DFT results

When monoclinic Ba₃Mg₂As₄ (C2/m, #12) (at 1.5 GPa) is calculated with LDA, the theoretical band gap is 0.00 eV.
When Ti2Nb4CN5 (P3m1) is calculated with HSE06, the theoretical band gap is 0.00 eV.
When orthorhombic ordered MgS₀.₂Se₀.₈ (Immm, #71) is calculated with OFR2, the theoretical band gap is 2.14 eV.
We ran r²SCAN on chalcopyrite BeGeN₂ and found that its theoretical band gap is 3.79 eV. Experimentally, BeGeN2 (Pmc21) has a band gap of 4.9 eV (powder, diffuse reflectance).
We ran r²SCAN+SOC on rhombohedral ordered ZnS₀.₄Se₀.₂Te₀.₄ (R3m, #160) and found that its theoretical band gap is 0.53 eV.
We ran PBEsol+D3 on orthorhombic SrCa₂Ga₄ (Immm, #71) and found that its theoretical band gap is 0.00 eV.
When 1T-SiTe2 (P-3m1) is calculated with HSE06+D3(BJ), the theoretical band gap is 0.00 eV.
When tetragonal Mg₃Au₂In (P4/mmm, #123) is calculated with HSE06, the theoretical band gap is 0.00 eV.
We ran PBEsol on rhombohedral CsNa₂RhCl₆ (R3̄, #148) (at 2 GPa) and found that its theoretical band gap is 1.95 eV.
When Ba2Bi2O2S3 (C2/m) is calculated with HSE06, the theoretical band gap is 2.27 eV.
When rhombohedral Fr₄ZnAsP (R3m, #160) is calculated with HSE06, the theoretical band gap is 0.81 eV.
We ran HSE06 on cubic ordered GaP₀.₇₅As₀.₂₅ (P4̄3m, #215) (on the lattice of Ga4P3Sb) and found that its theoretical band gap is 1.83 eV. In experiments on GaP0.75As0.25 (alloy, F-43m), the band gap is 2.12 eV (300 K, indirect, single-crystal epitaxial film, optical measurement).
When orthorhombic Zr₂CuP (Amm2, #38) is calculated with r²SCAN, the theoretical band gap is 0.00 eV.
We ran HSE06 on monoclinic Cd₅ZnSeS₃Te₂ (Cm, #8) and found that its theoretical band gap is 1.35 eV.
When monoclinic Rb₄HCl₂Br (P2/m, #10) is calculated with r²SCAN, the theoretical band gap is 3.97 eV.
We ran MS1 on rhombohedral NaN₃ and found that its theoretical band gap is 4.44 eV.
We ran r²SCAN on cubic CdO (Fm3̄m, #225) (-1.5% biaxial strain in the (110) plane) (remark: doubtful: the gap is so narrow that the bands may be crossed or inverted) and found that its theoretical band gap is 0.07 eV. As measured, unstrained CdO (Fm-3m) has an optical gap of 2.5 eV.
When trigonal AgRhS₂ (P3̄m1, #164) is calculated with r²SCAN+D3(BJ)-ATM, the theoretical band gap is 0.36 eV.
When cubic Cu₃N is calculated with LDA, the theoretical band gap is 0.00 eV. In experiments on Cu3N (Pm-3m), the optical gap is 1.92 eV (anti-ReO3, UV-vis absorption).
We ran HISS on Hg2Zn3SSe4 (R3m) and found that its theoretical band gap is 1.28 eV.
We ran PBEsol on cubic Pd₇Au (Fm3̄m, #225) and found that its theoretical band gap is 0.00 eV.
We ran r²SCAN on rhombohedral ordered In₀.₂₅Al₀.₇₅Sb (R3m, #160) and found that its theoretical band gap is 1.16 eV.
When cubic BaZrO₃ is calculated with r²SCAN+D3(BJ)-ATM, the theoretical band gap is 3.75 eV. Experiment gives it a band gap of 5.0 eV (perovskite, powder, optical spectroscopy).
We ran RS-DDH on orthorhombic ordered FrMnBr₀.₅Cl₂.₅ (Amm2, #38) (remark: not the ground state) and found that its theoretical band gap is 5.65 eV.
When CdHg3TeSe3 (Cm) is calculated with TASK, the theoretical band gap is 0.33 eV.
When rhombohedral Sb (R-3m) (+0.5% biaxial strain in the (11-20) plane) is calculated with PBEsol, the theoretical band gap is 0.00 eV. In experiments on unstrained Sb (amorphous), the band gap is 0.1 eV.
When WVSi4 (P4/nmm) is calculated with LDA, the theoretical band gap is 0.00 eV.
When rhombohedral Cs₄BeBi₂ (R3̄m, #166) is calculated with HSE06, the theoretical band gap is 1.16 eV.
We ran LDA on trigonal TiPtS₂Se₂ (P3m1, #156) (-1% uniaxial strain along [1-100]) and found that its theoretical band gap is 0.00 eV.
We ran MGGAC on rhombohedral SrLaNS (R3m, #160) (on the lattice of CaLaNS) and found that its theoretical band gap is 1.99 eV.
When rhombohedral ordered In₀.₂Ga₀.₈P₀.₄Sb₀.₆ (R3m, #160) (at 2 GPa) is calculated with PBEsol, the theoretical band gap is 0.00 eV.
We ran evGW@r²SCAN on cubic NaMoTl₂F₆ (Fm3̄m, #225) and found that its theoretical band gap is 4.48 eV.